Formula & Symmetry & System & Functional & Remark & Result & expt. \\
\hline
Ni$_3$CoGeSi$_3$ & Pmm2, orthorhombic & Ag replacing Ni (AgNi) (10-fold site), 1/12 substitution & r²SCAN & - & substitution energy E$_{sub}$ 2.30 eV & - \\
Zn$_2$PtCo(110) slab & Fm$\bar{3}$m, cubic & 10.4 Å thick & HSE & - & net spin moment 0.43 μB/atom & - \\
orthorhombic copper germanium selenide & - & Zn replacing Cu (ZnCu), doped with 10% zinc & GGA-PBEsol & - & density of electronic states g(E) within roughly 0.4 eV on either side of the Fermi level 0.183 states/eV per atom & - \\
orthorhombic CaTiO3 & Pnma & - & r²SCAN & - & volume per atom 11.2 Å³/atom & volume 11.18 Å³/atom (diffraction) \\
Zn$_4$Ag$_3$Pt(110) slab & P4/mmm, tetragonal & 6.1 Å thick & r²SCAN & - & surface energy γ 1.17 J m-2 & - \\
SnLa$_5$Te$_4$ & I4/m, tetragonal & Y replacing La (YLa) (next to 1 Sn and 5 Te), 1/15 substitution & rev-vdW-DF2 & doubtful: it includes the strain energy of another functional's geometry & substitution energy E$_{sub}$ 0.42 eV & - \\
alpha-osmium tetraphosphide(010) slab & - & 9.3 Å thick & r²SCAN & - & surface energy γ 1.64 J m-2 & - \\
SnVO$_2$ & R$\bar{3}$m, rhombohedral & - & CHGNet 0.3.0 (machine-learned potential) & - & volume per atom 14.3 Å³/atom & - \\
Ni$_2$RhRu & I$\bar{4}$m2, tetragonal & - & r²SCAN+rVV10 & - & density of electronic states g(E) within roughly 0.2 eV on either side of the Fermi level 1.002 states/eV per atom; average band velocity magnitude at E$_F$ 3.571 10⁵ m/s & - \\
Pt$_2$V$_2$S$_3$Se$_5$ & Cm, monoclinic & Te replacing S (Te$_{\mathrm{S}}$) (site 2 of 3), 1/6 substitution & r²SCAN+rVV10 & doubtful: it includes the strain energy of another functional's geometry & substitution energy E$_{sub}$ 0.83 eV & - \\
Ir$_3$Mg$_2$Sb(10$\bar{1}$0) slab & P$\bar{3}$m1, trigonal & 7.7 Å thick & rev-vdW-DF2 & - & work function 4.55 eV & - \\
IrMnHf$_2$(110) slab & P4/mmm, tetragonal & 6.7 Å thick & PBEsol+DMFT & - & theoretical E$_{gap}$ 0.00 eV & - \\